Computed values

Calculations on Ba3FeSn2O9 (P-3m1) (-1.6% uniaxial strain along [11-20]) with r²SCAN yield an atomic volume of 13.5 Å^3/atom.
Calculations on Pt5RuZn4 (No. 123) with r²SCAN yield an E_f of -0.35 eV per atom.
Calculations on lead iron tantalate (No. 123) (-2.4% biaxial strain in the (110) plane) with r2SCAN+SOC (remark: not the ground state) yield a density of states N(E) averaged over approximately EF ± 0.2 eV of 0.091 states/eV per atom, a maximum atom-resolved spin moment of 4.073 μ_B and a maximum magnitude of the site-projected orbital moment of 0.025 μ_B. When unstrained Pb2FeTaO6 (alloy, R3m) is measured, the ordered moment is 3.08 μB (for Fe, 10 K, neutron powder diffraction).
With HSE12s, we obtain for Sc3CoGa3Ge2 (P-62m) (-1.5% uniaxial strain along [1-100]) an atomic volume of 16.5 Å^3/atom.
With optB88-vdW, we obtain for YZrGe (No. 129) (remark: doubtful: it includes the strain energy of another functional's geometry) an E_f of -0.72 eV per atom.
Calculations on Sn4Ge4SeSTe6 (No. 2) (+1.2% biaxial strain in the (001) plane) with PET-MAD-S 1.6 (machine-learned potential) yield an atomic volume of 28.7 Å^3/atom.
Calculations on Ag2C3S3 (No. 2) with PBEsol yield a density of states N(E) averaged over approximately EF ± 0.4 eV of 0.194 states/eV per atom.
Calculations on Mn2Ir3Zn (No. 123) with WC (remark: not the ground state) yield a magnetization M of 0.25 μB per atom.
Calculations on MgVO3 (No. 148) (spins alternating (10-10) planes) with LDA yield a magnetization M of 0.00 μB per atom.
Calculations on GdNbO4 (I41/a) with HSE06 yield a calculated band gap of 5.48 eV. Measurements on GdNbO4 (monoclinic fergusonite, C2/c) find a band gap of 4.93 eV (powder, UV-vis diffuse reflectance).
Calculations on Mg3Hg4Se7 (No. 160) (R3m order with 29% unlike pairs) with SevenNet-0 (machine-learned potential) yield a total energy minus that of the R3m configuration in which 14% of pairs are unlike of 4.920 meV/atom.
With r2SCAN+D3(BJ), we obtain for WRe2S4Se2 (No. 187) (remark: doubtful) a spin polarisation near the Fermi level of 46.78 % and a maximum atom-resolved spin moment of 0.594 μ_B.